Computed values

When InPS₄ (space group I-4) is calculated with r2SCAN, the volume is 25.0 Å³ per atom. In experiments on InPS4 (I-4), the volume is 23.87 Å³/atom (diffraction). When NbV₄B₆ (space group Cmmm) is calculated with r2SCAN, the mean imaginary relative permittivity ε″ due to interband transitions in the 800–2500 nm range is 40.1, the mean absorption cross section per unit volume of a small sphere in water at wavelengths from 700 to 1350 nm is 4.8 μm² per μm³ and the mean absorption cross section per unit volume of a small sphere in water at wavelengths from 400 to 700 nm is 13.2 μm² per μm³. We ran r²SCAN+rVV10 on the Cd₂In₆Sn₂AsP₉(510) surface (space group C2) and found that its γ_surf is 0.82 J/m2. When WMoO6 (space group Pc) is calculated with r²SCAN+U, the rigidity modulus is 30 GPa and the elastic modulus is 71 GPa. When Ba₃Nb₅O₁₄N (space group P4bm) is calculated with r²SCANh, the total magnetic moment per atom is 0.00 μB per atom. We ran r2SCAN on Sc₂ZnB₆ (space group R-3m) and found that its rigidity modulus is 133 GPa and its elastic modulus is 322 GPa. When La₆Mg₂P₃S₄ (space group R-3m) is calculated with r²SCAN+rVV10, from the optical spectrum, the plasma frequency of the conduction electrons is 3.19 eV. We ran r²SCAN+rVV10 on the LuCuZn₂Te₄(11-20) surface (space group R3m) and found that its VBM depth below vacuum is 5.04 eV. We ran TASK on cubic Zr₃N₄ and found that its computed difference between the minimum direct gap and the fundamental gap with the TASK functional is 0.00 eV. We ran r2SCAN on C15 CuBe₂ (spin-orbit: if heavy) and found that its ωln is 38.8 meV and its λ × mean-squared phonon energy from r2SCAN (SOC correction included, if any) is 446 meV². When RbMn₄O₈ (space group Cm) is calculated with r²SCANh, the max. atomic moment is 3.24 μ_B and the magnetization is 0.08 T. We ran r2SCAN on AcVO₄ (space group P2₁/c) and found that its volume is 14.9 Å³ per atom.